ZnHgTe2 (P3m1, trigonal), (11-20) plane strained biaxially by -3% | MGGAC | calculated band gap: 1.29 eV
YZr4O9 (P1), at 2.5 GPa | HSE06 | calculated band gap: 0.00 eV
B11 TiAg (P4/nmm) | HSE06 | calculated band gap: 0.00 eV
Cd3Hg2Zn3S8 (P3m1, trigonal) | HSE06 | calculated band gap: 1.60 eV
MgCd2Hg2O5 (P1) | HSE06 | calculated band gap: 0.80 eV
rock-salt ZnS | HSE06 | calculated band gap: 0.73 eV; vs experiment: ZnS (phase not stated): band gap 3.6 eV (bulk)
Rb2LuScS4 (P2/m, monoclinic) | optB88-vdW | calculated band gap: 1.87 eV
Zr3TaC (Pm-3m) | HSE06 | calculated band gap: 0.00 eV
Sn5Ge4Si (Imm2, orthorhombic), shear strain of +0.75% between the [001] and [100] directions | PBEsol | calculated band gap: 0.00 eV
Ta5W3 (Cmmm, orthorhombic) | HSE06 | calculated band gap: 0.00 eV
KSr2InBr6 (R3, rhombohedral) | rMS-RPBEl | calculated band gap: 4.19 eV
Y2ScInN4 (P4/mmm), -1% biaxial strain in the (001) plane | M06-2X (remark: doubtful) | calculated band gap: 4.06 eV
KMgTlF4 (I4mm) | mBEEF | calculated band gap: 4.60 eV
Co2PdPt5 (I4/mmm, tetragonal) | optB86b-vdW | calculated band gap: 0.00 eV
stannite Cu2ZnGeSe4 (I-42m, tetragonal), -3.6% [100] uniaxial strain | LDA | calculated band gap: 0.00 eV; vs experiment: unstrained Cu2ZnGeSe4 (I-4): band gap 1.38 eV (powder, diffuse reflectance)
CaMg2H6 (P4/mmm, tetragonal), in the SrMg2H6 lattice | r2SCAN | calculated band gap: 2.95 eV
Ga4AlP2As3 (R3m), -1.5% biaxial strain in the (0001) plane | HSE06 | calculated band gap: 1.82 eV
K3Sb (P6_3/mmc, hexagonal) | BEEF-vdW | calculated band gap: 0.33 eV; vs experiment: band gap 1.1 eV (α)
WO3 (Pbcn, orthorhombic) | DSH | calculated band gap: 3.61 eV; vs experiment: WO3 (P21/c): band gap 2.7 eV
KLu2FeO6 (R-3, rhombohedral) | HSE06 | calculated band gap: 2.54 eV
BaZnCd (C2/m, monoclinic), in the BaZnIn lattice | r2SCAN+SOC | calculated band gap: 0.00 eV
KLaTe2 (R-3m) | HSEsol | calculated band gap: 2.15 eV
SrLaAuSTe2 (Cmcm, orthorhombic) | PBE0 | calculated band gap: 2.08 eV
Lu2SbTe (R3m, rhombohedral) | HSE06 | calculated band gap: 0.00 eV
Ti10CdIn (C2/m, monoclinic), -3% [100] uniaxial strain | LDA | calculated band gap: 0.00 eV
Na3AsS4 (Pmn2_1, orthorhombic), in the Ag3AsS4 lattice | r2SCAN | calculated band gap: 2.16 eV
tetragonal PtS | TASK | calculated band gap: 1.05 eV; vs experiment: optical gap 0.8 eV (298 K)
CoCu7 (Fmmm, orthorhombic) | HSE12s | calculated band gap: 0.00 eV
Ga4PAs2Sb (Pmm2, orthorhombic), in the Al4PAs2Sb lattice | PBE0 | calculated band gap: 1.61 eV
ZrCoZn (Imma, orthorhombic) | r2SCAN | calculated band gap: 0.00 eV
La3GeS2 (P-3m1, trigonal) | HSE06 | calculated band gap: 0.00 eV
CdCl2-type MgCl2, shear strain of +1.8% between the [1-100] and [11-20] directions | HSE06+D3 | calculated band gap: 7.05 eV; vs experiment: unstrained MgCl2 (R-3m): band gap 9.2 eV